β-Ga₂O₃ by rVV10 => a-axis lattice constant 12.475 Å, b 3.101 Å, cell parameter along the c axis 5.904 Å, unit-cell angle β 103.71 ° [lab value: a = 12.219, b = 3.04, c = 5.805 Å (monoclinic beta, ceramic, powder XRD, on the paper's own axes)]
CeCu₂Si₂ (space group I4/mmm, #139) by PBE+D3 => a-axis lattice constant 4.025 Å, cell parameter along the c axis 9.710 Å [lab value: a = 4.1, c = 9.94 Å (ThCr2Si2 type)]
Hg₃AsS₄Cl (space group P6₃mc, #186) by B3LYP (remark: it relaxed far from the starting structure) => a-axis lattice constant 7.631 Å, cell parameter along the c axis 10.701 Å [lab value: a = 7.451, c = 9.003 Å (hexagonal)]
CaTa₄O₁₁ (space group P6₃22, #182) by LDA => a-axis lattice constant 6.150 Å, cell parameter along the c axis 12.226 Å [lab value: a = 6.23, c = 12.22 Å (calciotantite)]
Mn₃Sn (space group P6₃/mmc, #194) by vdW-DF2 => a-axis lattice constant 5.646 Å, cell parameter along the c axis 4.493 Å [lab value: a = 5.676, c = 4.531 Å (Powder XRD of crushed crystals)]
Li2ZrF6 (space group P-31m) by PBE+D3 => a-axis lattice constant 4.996 Å, cell parameter along the c axis 4.665 Å [lab value: a = 4.98, c = 4.66 Å (diffraction)]
C15 ZrFe₂ (space group Fd-3m, #227) by optB88-vdW => a-axis lattice constant 7.003 Å [lab value: a = 7.056 Å (MgCu2 type)]
sillenite Bi₁₂SiO₂₀ by PBE+D3 => a-axis lattice constant 10.127 Å [lab value: a = 10.103 Å (single crystal)]
Na₃VB₆O₁₃ (space group P2₁2₁2₁, #19) by PBE (remark: it relaxed far from the starting structure) => a-axis lattice constant 7.776 Å, b 10.340 Å, cell parameter along the c axis 12.875 Å [lab value: a = 7.736, b = 10.188, c = 12.57 Å (273 K, diffraction, on the paper's own axes)]
CeRh₃ (space group Pm-3m, #221) by optB88-vdW => a-axis lattice constant 4.064 Å [lab value: a = 4.023 Å (Cu3Au type)]
enargite-type Cu₃PS₄ by PBE => a-axis lattice constant 7.290 Å, b 6.350 Å, cell parameter along the c axis 6.086 Å [lab value: a = 7.282, b = 6.339, c = 6.075 Å (diffraction, on the paper's own axes)]
AlCl3 (space group C2/m) by revPBE+D3 => a-axis lattice constant 5.921 Å, b 10.250 Å, cell parameter along the c axis 6.112 Å, unit-cell angle β 108.44 ° [lab value: a = 5.914, b = 10.234, c = 6.148 Å (diffraction structure refinement, on the paper's own axes)]
Mn₄Nb₂O₉ (space group P-3c1, #165) by r2SCAN0 => a-axis lattice constant 5.297 Å, cell parameter along the c axis 14.237 Å [lab value: a = 5.329, c = 14.315 Å (diffraction)]
YbFe₂O₄ (space group R-3m, #166) by r2SCAN0 => a-axis lattice constant 3.452 Å, cell parameter along the c axis 24.718 Å [lab value: a = 3.452 Å ((1,1)-type)]
Pb₃(B₃O₇)(NO₃) (space group Pnma, #62) by BEEF-vdW => a-axis lattice constant 10.694 Å, b 8.223 Å, cell parameter along the c axis 11.431 Å [lab value: a = 10.348, b = 7.891, c = 11.212 Å (293 K, diffraction, on the paper's own axes)]
CsNbB₂O₆ (space group Pmn2₁, #31) by r²SCAN => a-axis lattice constant 7.579 Å, b 3.996 Å, cell parameter along the c axis 9.766 Å [lab value: a = 7.527, b = 3.988, c = 9.717 Å (diffraction, on the paper's own axes)]
InTe-II by HSEsol => a-axis lattice constant 6.148 Å [lab value: a = 6.177 Å (298 K)]
AlB2-type ZrB₂ by r²SCAN => a-axis lattice constant 3.168 Å, cell parameter along the c axis 3.551 Å [lab value: a = 3.17 Å (AlB2 type)]
LiLuF4 (space group I41/a) by B3LYP => a-axis lattice constant 5.164 Å, cell parameter along the c axis 10.641 Å [lab value: a = 5.132, c = 10.59 Å (scheelite type)]
antifluorite Be₂C by LDA => a-axis lattice constant 4.268 Å [lab value: a = 4.34 Å (CaF2 type)]
NaLiHSiB3O8 (space group P21/c) by r2SCAN+D3 => a-axis lattice constant 6.707 Å, b 13.744 Å, cell parameter along the c axis 7.617 Å, unit-cell angle β 124.03 °
rock-salt MgS (space group Fm-3m) by MS2 => a-axis lattice constant 5.182 Å [lab value: a = 5.202 Å (298 K, powder X-ray diffraction)]
RuGa₂ (space group Fddd, #70) by vdW-DF-cx => a-axis lattice constant 4.730 Å, b 8.169 Å, cell parameter along the c axis 8.691 Å [lab value: a = 8.19, c = 8.712 Å (orthorhombic TiSi2 type, ceramic, powder XRD, on the paper's own axes)]
CsBiGeS4 (space group P21/c) by LDA => a-axis lattice constant 6.470 Å, b 6.682 Å, cell parameter along the c axis 18.707 Å, unit-cell angle β 112.63 °